formula; space group; system; experiment; functional; volume [Å³/atom]
Na2AgF4; Cmmm; -; -; GGA-PBE; 16.1
CaF2-type CoSi2; -; biaxially strained by -2.25% in the (111) plane; unstrained CoSi2 (Fm-3m): volume 12.87 Å³/atom (diffraction); r²SCAN; 12.3
Ti2CN; Pmmn, No. 59; uniaxial strain ε = +0.8% along [010]; -; GGA-PBEsol; 9.6
NiCuZn2; Pmmm, No. 47; biaxially strained by -2.4% in the (010) plane; -; GGA-PBE; 12.4
CeNi4Si; Cmmm; -; -; MACE-MPA-0 (machine-learned potential); 13.8
Mn2Mo; P6_3/mmc, No. 194; -; -; PET-OMat-S (machine-learned potential); 12.3
Fe2CoPtNi8; Amm2; -; -; GGA-PBEsol; 11.0
NaReO4; I4_1/a, No. 88; biaxially strained by +2.4% in the (001) plane; -; WC; 14.1
zinc-blende CdS; F-43m, No. 216; under 2 GPa; CdS (F-43m) at ambient pressure: volume 24.81 Å³/atom (diffraction); GGA-PBE; 25.2
Cu3AgCl4; P-43m, No. 215; -; -; LDA; 19.5
CuO; P4_2/mmc, No. 131; biaxially strained by +1.6% in the (001) plane; unstrained CuO (C2/c): volume 10.11 Å³/atom (diffraction); r²SCAN; 11.0
rock-salt PbTe; Fm-3m; -; volume 29.18 Å³/atom (diffraction); GGA-PBEsol; 33.4
CaRhO3; Cmcm; -; -; SevenNet-0 (machine-learned potential); 11.5
Fe3Ni3Se8; C2/m, No. 12; biaxially strained by -4.5% in the (001) plane; -; LDA; 14.4
AuSn; R-3m, No. 166; -; AuSn (P63/mmc): volume 22.35 Å³/atom (diffraction); PBE+D3; 22.5
Pb4SSeTe2; Pmm2, No. 25; -; -; GGA-PBE; 32.0
rock-salt AlSb; Fm-3m; at 0.5 GPa; AlSb (F-43m) at ambient pressure: volume 28.86 Å³/atom (diffraction); PET-OMat-S (machine-learned potential); 23.6
Ga3AlPSb3; P3m1, No. 156; -; -; GGA-PBE; 27.8
SbBN2; P-6m2, No. 187; -; -; r²SCAN+rVV10; 11.7
YH2F; P4/mmm, No. 123; under 6 GPa; -; GGA-PBEsol; 17.3
InLiO; P4/mmm, No. 123; -; -; AM05; 13.3
Fe5Ga3Sn2; Cmcm, No. 63; -; -; GGA-PBE; 15.2
Mo2V2S5Se3; P3m1, No. 156; uniaxial strain ε = +0.8% along [1-100]; -; PBE+D3(BJ); 17.9
L12 TiZn3; -; -; volume 15.20 Å³/atom (diffraction); PET-OMAD-S (machine-learned potential); 14.3
La4CuAlO8; C2/m; -; -; SevenNet-0 (machine-learned potential); 13.9
VFe2Al; Fm-3m; -; -; SevenNet-l3i5 (machine-learned potential); 11.6
Pb6C5Ge; P3m1; -; -; SevenNet-0 (machine-learned potential); 21.0
MgCo2Sn2S2; C2/m; -1.5% biaxial strain in the (001) plane; -; GGA-PBE; 17.4
CuCoNi2; R-3m, No. 166; -; -; EAM (force field); 11.2
Au2In5; I4/mmm, No. 139; under 8 GPa; -; TPSS; 20.5
Ge2Sc2S2Te3; Cm, No. 8; under 3 GPa; -; PET-OMAD-S (machine-learned potential); 23.6
Ba3Ca; Fm-3m, No. 225; -; -; GGA-PBEsol; 49.8